First-principles data

When Cs4Co2SeS3F2 (Cm) is calculated with r²SCAN, the formation energy from the elements is -1.4 eV per atom.
We ran r²SCAN+D3(BJ) on a two-dimensional structure of 1T-titanium ditelluride (P-3m1) (2 layers) and found that its vacuum work function is 5.0 eV. As measured, TiTe2 (1T-CdI2 type, P-3m1) has a work function of 5.5 eV ((001) face, very-low-energy electron diffraction).
We ran SCAN+rVV10 on InAlS2Se (Cmc21) and found that its effective mass of electrons is 0.30 mₑ.
We ran MACE-MPA-0 (machine-learned potential) on a (11-20)-oriented SnGe3 surface (R-3) (5.2 Å film) and found that its γ_surf is 0.5 J/m².
We ran HSE06 on a (100)-oriented HfNb2VC4 surface (I4/mmm) (6.6 Å film) and found that its vacuum work function is 3.4 eV.
When Si incorporated on the P sublattice in a sheet of germanium phosphide (1 in 18) is calculated with HSEsol, the calculated widest band gap in the vicinity of the Fermi level is 0.896 eV, the calculated ε(lowest unoccupied) − ε(highest occupied) is 0.896 eV, the M_tot per cell is 1 Bohr magnetons and the maximum site-projected spin moment is 0.218 Bohr magnetons.
When the (110) surface of Mn2RuSn (F-43m) (4.3 Å film) is calculated with PBEsol, the magnetic moment is 2.0 Bohr magnetons per atom.
When a neutral In vacancy (site 1 of 5) in In5GaAs3Sb3 (Cm) (36-atom cell) is calculated with r²SCAN, the mean outward relaxation of the nearest neighbours around the defect is -0.339 Å and the largest displacement of a host atom is 0.507 Å.
We ran HSE06 on a (010)-oriented Ba2PtSi surface (Amm2) (10.1 Å film) (remark: doubtful: it includes the strain energy of another functional's geometry) and found that its γ_surf is 0.6 J/m².
We ran HSE06+D3 on a two-dimensional structure of magnesium tungstate (C2/c) (1 layer) and found that its cleavage energy E_cl is 0.3 J/m².
We ran HSE12s on Ba2Ag4SbAs3 (P-4m2) and found that its DOS within ~0.4 eV of E_F is 0.258 states/eV per atom.
We ran optB86b-vdW on a (11-20)-oriented α-molybdenum diboride surface (4.5 Å film) (remark: doubtful: it includes the strain energy of another functional's geometry) and found that its γ_surf is 2.7 J/m².
When a neutral interstitial O atom in Si8CGe7 (Cm) (32-atom cell, from the pure elements) is calculated with r²SCAN, the defect formation enthalpy ΔH_f is -0.1 eV.
When a neutral O interstitial in SrAg5 (F-43m) (24-atom cell) is calculated with r²SCAN, the DOS within ~0.4 eV of E_F is 0.330 states/eV per atom.
When Ga incorporated on the B sublattice in Fe4CoB2Si (Fmmm) (1 in 8) is calculated with optPBE-vdW, the DOS within ~0.4 eV of E_F is 1.028 states/eV per atom, the spin polarisation of the electronic states near the Fermi level is -46.43 %, the M_tot per cell is 30.09 Bohr magnetons and the maximum site-projected spin moment is 1.792 Bohr magnetons.
We ran SG4 on CsRb2TcO4 (I-42m) (remark: doubtful) and found that its directionally averaged hole effective mass (harmonic mean) is 4.260 mₑ.